Ag6Ge2O7 (P21): theory against experiment

Volume. Calculations give 14.23 Å³/atom with r2SCAN+D3(BJ), 14.28 Å³/atom with DFT-PBEsol, 15.08 Å³/atom with DFT-HSE06, 14.54 Å³/atom with DFT-r2SCAN and 14.24 Å³/atom with PET-OMAD-S (machine-learned potential). Measurements give 14.50 Å³/atom (diffraction).